DFT results

crystal; symmetry; system; theory; V/N [A^3/atom]; experimental value
AsCuMg; P4/nmm, No. 129; -; r2SCAN+rVV10; 16.2; volume 16.31 Å³/atom (diffraction)
H4Li7N; I4/mmm, No. 139; -; r2SCAN; 8.5; -
Ti3AlC2; P63/mmc; -; r2SCAN; 12.7; -
Ca2MnS3; P-3m1, No. 164; -; r2SCAN; 21.1; -
MnNiSi; P63/mmc; -; r2SCAN+rVV10; 11.8; -
LuFe2Co3; P6/mmm; -; PBE; 13.8; -
BrIZr; P21/m, No. 11; -; r2SCAN+rVV10; 28.8; -
A15 Mo3Sn; Pm-3n; -; r2SCAN; 16.5; -
EuYBrF4; Pmma; -; r2SCAN; 18.9; -
Heusler GeMnNi2; -; -; r2SCAN+rVV10; 11.9; -
Ca6Cu2Sn7; C2/m, No. 12; -; r2SCAN; 26.6; volume 26.78 Å³/atom (293 K, diffraction)
BeMgTe4Zn2; I-42m, No. 121; -; r2SCAN+rVV10; 27.8; -
ReCl4; P2/m; -; r2SCAN+rVV10; 23.2; -
F4KMo; Immm, No. 71; -; PBE; 17.2; -
ilmenite NaSbO3; R-3; no spin; r2SCAN; 13.0; NaSbO3 (R-3): volume 12.92 Å³/atom (diffraction)
Cl6TaTl; F-43m, No. 216; no spin; r2SCAN; 30.8; -
LaTe; P63/mmc, No. 194; -; PBE; 34.5; LaTe (Fm-3m): volume 33.32 Å³/atom (diffraction)
LiO3; P42nm, No. 102; -; r2SCAN; 11.2; LiO3 (Imm2): volume 9.78 Å³/atom (diffraction)
C4N3Na; Pmmn, No. 59; -; r2SCAN; 16.8; -
Li2LaAs2; P-3m1; -; r2SCAN; 23.3; -
MnHfO4; P2/c; -; r2SCAN+U; 10.2; -
Cl6KMn4N; F-43m, No. 216; -; r2SCAN+U; 24.7; -
Li3Si; Cm, No. 8; -; PBE; 15.9; -
Rb2CuTaSe4; Fddd; -; PBE; 32.8; volume 31.01 Å³/atom (diffraction)
Co3SiW2 Laves phase; -; -; PBE; 12.1; -
CdGeLi2Se4; Pmn21, No. 31; -; HSEsol; 24.0; -
HMgO4Sb; Pm, No. 6; -; r2SCAN; 9.8; -
FeLi5N3; C2/m, No. 12; -; r2SCAN; 9.0; -
half-Heusler PdSbTi; -; -; PBE; 20.3; -
MgO2Zn; R-3m, No. 166; -; HSE06; 9.5; -
B2C2Th5; P2/m, No. 10; -; r2SCAN; 21.1; -
Co7FeH; F-43m, No. 216; -; r2SCAN; 10.0; -